CuSi₂P₃ (P3m1) was studied in PBE+D3, where its density of states within about 0.4 eV of the Fermi energy equals 0.372 states/eV per atom.
Within r2SCAN+D3(BJ), a neutral W-on-Mo antisite defect in MoWSe₄ (P3̄m1) (36 atoms/cell) is found to have a calculated widest band gap in the vicinity of the Fermi level of 1.026 eV and a calculated energy gap between occupied and unoccupied states of 1.026 eV. In the lab, Mo0.5W0.5Se2 (monolayer, P63/mmc) shows an optical gap of 1.57 eV (monolayer, 300 K, photoluminescence).
The (100) surface of PdNiGe2 (Pmn21) (3.5 Å film) was studied in PBEsol, where its density of states within about 0.2 eV of the Fermi energy equals 0.595 states/eV per atom.
Within PBEsol, a neutral Ca vacancy defect (10-fold site) in tuite (Ca₃P₂O₈) (52 atoms/cell) (remark: doubtful: the moment doesn't fit the electron count, so bands are partly filled on this k-mesh) is found to have a cell spin magnetic moment of 1.683 μ_B and a max. atomic spin moment m_s of 0.232 μ_B.
The (001) surface of gamma-TiCu (P4/nmm) (17.5 Å film) was studied in LDA, where its vacuum work function equals 3.56 eV.
Within SevenNet-0 (machine-learned potential), SrY₂B₂O₇ (R32) is found to have a formation energy of -2.98 eV/atom.
The (010) surface of PtPd2Ni3Si3 (Amm2) (15.9 Å film) was studied in PBEsol, where its vacuum work function equals 4.68 eV.
The (001) surface of WMo (Pmmm) (15.6 Å film) was studied in PW91, where its vacuum work function equals 4.67 eV.
A neutral O vacancy defect (next to 1 Ge) in Sn₂GeSiO₈ (C2) (24-atom simulation cell, with respect to the elemental phases) was studied in PBE (remark: doubtful: it includes the strain energy of another functional's geometry), where its defect formation energy equals 2.91 eV.
Within r2SCAN+D3(BJ), AgBiBa₆N₂ (P6̄m2) is found to have an average volume per atom of 33.2 Å^3/atom.
Within PET-OMat-S (machine-learned potential), LaRe₂SiC (Cmcm) is found to have a formation energy of -0.44 eV/atom.
Within PBEsol, the (112̄0) facet of MgPb (R3̄m) (8.9 Å thick) is found to have a vacuum work function of 3.73 eV.
TiNbFe4 (P63mc) was studied in PET-OMat-S (machine-learned potential), where its elastic modulus C44 equals 54.83 GPa.
The (100) facet of RhAuPb₄ (I422) (7.0 Å thick) was studied in PBEsol, where its calculated bandgap equals 0.00 eV.
Within LDA, In substituting for Cd (site 1 of 3) in CdZnSSe (P3m1) (1 in 9) is found to have a calculated widest band gap in the vicinity of the Fermi level of 0.892 eV and a calculated energy gap between occupied and unoccupied states of 0.000 eV. When Cd0.5Zn0.5S0.5Se0.5 (wurtzite, P63mc) is measured, the band gap is 2.45 eV (film, 300 K, optical transmission).
RuNiAgAl₂ (I4mm) was studied in PBEsol, where its average volume per atom equals 13.4 Å^3/atom.
Sb₂Cl₃I₃ (P31m) was studied in PBE0@PBE, where its calculated minimum vertical band gap equals 3.612 eV.
Within LDA+SOC, ZrTaVSi₆ (P2) (remark: doubtful: it includes the strain energy of another functional's geometry) is found to have a formation energy of -0.54 eV/atom.
Within LDA, the (010) facet of TiSiN₂O (Cc) (11.6 Å thick) is found to have a conduction band minimum below the vacuum level of 3.70 eV.
Within r2SCAN+rVV10, W₂Re₂S₄TeSe₃ (Pm) is found to have a density of states within about 0.4 eV of the Fermi energy of 0.371 states/eV per atom.
The (110) facet of Nb₅CN₄ (I4/m) (9.9 Å thick) was studied in SevenNet-0 (machine-learned potential), where its E_surf equals 1.13 J m⁻².
Within PBEsol, KLiNb2O6 (R3) (remark: doubtful) is found to have a formation energy of -2.57 eV/atom.
A sheet of TiS2 was studied in r²SCAN, where its ionisation energy equals 7.07 eV.
The (001) facet of rock-salt PbS (17.5 Å thick) was studied in LDA, where its conduction band minimum below the vacuum level equals 3.78 eV. In the lab, PbS (Fm-3m) shows an electron affinity of 4.6 eV (300 K).